Simulation summary

Task: estimate the HSE result for Sb substituting for Pb in rock-salt PbTe (Fm-3m) (25% Sb).
Answer: calculated electronic gap between occupied and empty levels 0.000 eV

Task: estimate the r²SCAN result for Pd2CaGe2 (I4/mmm).
Answer: a 4.307 Å, length of lattice vector c 10.13 Å, calculated density 7.040 g/cm^3, mean nearest-neighbour distance 2.661 Å and smallest interatomic separation 2.503 Å
In the lab, it shows a = 4.322, c = 9.967 Å (ThCr2Si2-type tetragonal, 300 K, powder XRD).